DFT (PBE) gives HfMo₂IrO₈ [C2/m] a calculated electronic band gap of 0.00 eV.

DFT-LDA gives ordered In₀.₆₂₅Ga₀.₃₇₅S [P3m1] a hole effective mass (harmonic mean over directions) of 0.274 m₀.

LAK predicts that LiZn [Pm3̄m] (remark: doubtful) has a Fermi-surface average of v_F of 11.27 10⁵ m/s.

PBE+D4 predicts that wurtzite AlN (-1.5% isotropic strain within the (0001) plane) has a ΔE vs. the undeformed cell of 6.881 meV atom⁻¹ and an average in-plane normal stress (+ tensile, − compressive) of -7.296 GPa.

rev-vdW-DF2 predicts that ordered Ga₀.₅Al₀.₅P [P4̄m2] (+3% [100] uniaxial strain) has a ΔE vs. the undeformed cell of 7.391 meV atom⁻¹ and a σ (uniaxial, tension positive) of 3.503 GPa.

DFT (PBE) gives vacancy-ordered double perovskite Rb₂TeCl₆ [Fm3̄m] (remark: without LO-TO splitting) an ω_max(Γ) of 277 cm^-1. Measurements on it find a highest zone-centre phonon of 300 cm⁻¹ (powder, Raman).

r²SCAN+rVV10 predicts that GdFe5 [P6/mmm] has an electronic DOS in a window of about ±0.2 eV centered on the Fermi energy of 0.833 states/eV per atom and a spin polarisation in the vicinity of the Fermi level of -46.60 %.

DFT (PBE) gives Cu₂ZnSiO₄ [P3̄m1] a net magnetic moment μ of 0.04 μ_B/atom.

DFT (PBEsol) predicts that TaSbO₅ [I4mm] has a formation energy from the elements of -1.79 eV atom⁻¹.

DFT (PBEsol) predicts that a two-dimensional (2D) nanosheet of LaNbSe₆ has a ⟨d_NN⟩ of 2.611 Å, a vertical distance between the top and bottom atoms of 7.193 Å, a unit-cell edge length a of 3.661 Å, a b-axis lattice constant of 5.259 Å and a La-site bond length averaged over the 8 nearest neighbours of 3.017 Å.

PBE+D3(BJ) gives ZrSSe [C2/m] a G_VRH of 26.76 GPa and a Hill Young's modulus E_H of 64.56 GPa.

DFT-LDA predicts that A15 Nb₃Si (remark: doubtful) has an electronic DOS in a window of about ±0.2 eV centered on the Fermi energy of 1.303 states/eV per atom.

PBE+U predicts that K₂NiVF₇ [Imma] has a largest atomic spin magnetic moment of 1.910 Bohr magnetons.

DFT (PBE) gives Fe [Im-3m] (started as bcc) a net magnetic moment μ of 2.01 μ_B/atom. Experimentally, it has a saturation moment per atom of 2.219 μB (0 K).

DFT (PBEsol) predicts that ordered Al₀.₆₂₅In₀.₁₂₅Ga₀.₂₅Sb₀.₂₅As₀.₇₅ [Pm] (+1% [010] uniaxial strain) has a unit-cell edge length a of 5.800 Å, a b-axis lattice constant of 4.181 Å, a cell length c of 16.55 Å, a density of 4.477 g cm⁻³, a ⟨d_NN⟩ of 2.494 Å and a shortest In nearest-neighbour distance of 2.606 Å.

AM05 predicts that CaPbC₂O₆ [R3̄] (remark: doubtful: it includes the strain energy of another functional's geometry) has a formation energy from the elements of -1.84 eV atom⁻¹.

DFT (PBE) gives PbSiCSn [P3m1] a density of 7.143 g cm⁻³, a ⟨d_NN⟩ of 2.407 Å, a unit-cell edge length a of 3.329 Å, a cell length c of 17.73 Å and an average distance from the Pb site to the atoms in its nearest-neighbour shell of 3.180 Å.

WC predicts that ZrMoPt₄Si₆ [Pm] (remark: doubtful: it includes the strain energy of another functional's geometry) has a formation energy from the elements of -0.71 eV atom⁻¹.

DFT (PBE) gives Cu₂AsCl [P3m1] a volume per atom of 19.3 Å³ per atom.

DFT (r2SCAN) gives GaBP₂ [P4̄m2] a volume per atom of 15.8 Å³ per atom.

CHGNet 0.3.0 (machine-learned potential) gives La₂RuAlO₆ [P4/mmm] a volume per atom of 11.9 Å³ per atom.

DFT (PBE) predicts that Ge₂SiN₄ [P2₁/m] ((001) biaxial strain, ε_∥ = +3%, ε_⊥ = 0) has a conduction-band effective mass of 0.28 m₀.

DFT-LDA predicts that hcp Mg [P63/mmc] (+2.25% uniaxial strain along [11-20], other dimensions held) has an electronic DOS in a window of about ±0.2 eV centered on the Fermi energy of 0.418 states/eV per atom and a σ (uniaxial, tension positive) of 1.106 GPa.

DFT (r2SCAN) gives RbCdCl₃ [P6₃mc] a volume per atom of 29.0 Å³ per atom. Experiment gives RbCdCl3 (Pnma) a volume of 26.90 Å³/atom (diffraction).